| crystal | space group | system | measured | functional | remark | result |
|---|---|---|---|---|---|---|
| Ba2ZrTiO6 | P4/mmm | +2.4% shear strain between [100] and [001] | - | PET-OMat-S (machine-learned potential) | - | energy relative to the unstrained cell 2.480 meV/atom; shear stress 2.339 GPa |
| KSr$_{2}$AsI$_{2}$ | P$\bar{6}$m2, no. 187 | - | - | PET-MAD-S 1.6 (machine-learned potential) | - | volume 38 Å³/atom |
| WSeTe | P6$_{3}$mc, no. 186 | -1% uniaxial strain along [11-20] | - | PBE+D3(BJ) | - | mean transverse strain 0.160 % |
| Cu$_{2}$NiSn | Amm2, no. 38 | +2.4% uniaxial strain along [010] | - | PBEsol | - | longest distance from Cu to its first shell of neighbours 3.035 Å; mean transverse strain -0.843 % |
| CuZnSe$_{2}$ | Pmc2$_{1}$, no. 26 | - | - | SevenNet-l3i5 (machine-learned potential) | without LO-TO splitting | highest zone-center phonon frequency 203 cm-1 |
| ScNb$_{2}$VB$_{4}$ | Pm, no. 6 | - | - | SevenNet-0 (machine-learned potential) | - | volume 11 Å³/atom |
| TiAl | P4/nmm, no. 129 | -1.5% uniaxial strain along [100], other dimensions held | - | r²SCAN | - | lowest optical phonon at the zone centre (negative if imaginary) 104.5 cm⁻¹ |
| Ge2Ga2S5 | P-3m1 | - | - | rVV10 | - | volume 20 Å³/atom |
| TiRh | R$\bar{3}$m, no. 166 | - | TiRh (phase not stated): formation enthalpy -143 kJ/mol (calorimetry at 1400 K, high-temperature mixing calorimetry) | PET-OMAD-S (machine-learned potential) | - | formation energy -0.5 eV/atom |
| rock-salt HfN | - | -1% uniaxial strain along [001] | unstrained HfN (Fm-3m): band gap 0 eV (a metal, no gap) | RPBE | - | calculated band gap 0.0 eV |
| HfPbO4 | P-4m2 | on the lattice of HfZrO4 | - | PBE | - | mean distance to the nearest neighbour 2.084 Å; mean distance from the Pb site to its 4 nearest neighbours 2.118 Å |
| TiC | P6$_{3}$/mmc, no. 194 | -1% biaxial strain in the (10-10) plane | unstrained TiC (Fm-3m): volume 10.13 Å³/atom (diffraction) | GFN1-xTB (tight binding) | - | volume 12 Å³/atom |